In experiments on unstrained Ta2O5 (Pmmm), the volume is 12.73 Å³/atom (diffraction). With r²SCAN, we obtain for monoclinic Ta<sub>2</sub>O<sub>5</sub> (C2/m) (biaxially strained by -0.75% in the (010) plane) (remark: doubtful: it relaxed to a cell whose proportions differ from the given one's by over 8%) a cell volume per atom of 17.3 Å³ per atom. Calculations on monoclinic Al<sub>2</sub>In<sub>3</sub>As<sub>2</sub>Sb<sub>3</sub> (Cm) (biaxially strained by -2% in the (001) plane) with HSE06 yield a cell volume per atom of 29.2 Å³ per atom. With PBEsol, we obtain for tetragonal Ca<sub>2</sub>Sr<sub>2</sub>P<sub>2</sub>Se (I4/mmm) (at p = 1 GPa) a cell volume per atom of 29.6 Å³ per atom. Calculations on orthorhombic AlPd<sub>5</sub> (Pmmn) with r²SCAN yield a cell volume per atom of 14.6 Å³ per atom. With PBEsol, we obtain for rhombohedral Al<sub>5</sub>N<sub>3</sub>PAs (R3m) (at p = 15 GPa) a cell volume per atom of 12.4 Å³ per atom. With PBEsol, we obtain for Ag2CeN2 (P-3m1) (+2.4% isotropic strain within the (0001) plane) a cell volume per atom of 14.8 Å³ per atom. In experiments on unstrained PbTlI3 (Cmcm), the volume is 40.81 Å³/atom (diffraction). With PBEsol, we obtain for orthorhombic PbTlI<sub>3</sub> (Cmcm) (biaxially strained by +1.2% in the (001) plane) a cell volume per atom of 40.2 Å³ per atom. When PbO2 (P42/mnm) is measured, the volume is 13.88 Å³/atom (diffraction). Calculations on beta-PbO<sub>2</sub> (P4<sub>2</sub>/mnm) with r²SCAN yield a cell volume per atom of 14.2 Å³ per atom. With PBEsol, we obtain for rhombohedral AlB<sub>4</sub>P<sub>5</sub> (R3m) a cell volume per atom of 13.0 Å³ per atom. Measurements on AlN (P63mc) find a volume of 10.43 Å³/atom (diffraction). Calculations on cubic AlN (F-43m) with LDA yield a cell volume per atom of 10.2 Å³ per atom. Calculations on monoclinic RuCoP<sub>2</sub> (P2<sub>1</sub>/m) (+0.5% [010] uniaxial strain) with MACE-MPA-0 (machine-learned potential) yield a cell volume per atom of 12.7 Å³ per atom. With PET-OMat-S (machine-learned potential), we obtain for rhombohedral CSi<sub>5</sub> (R32) a cell volume per atom of 16.4 Å³ per atom.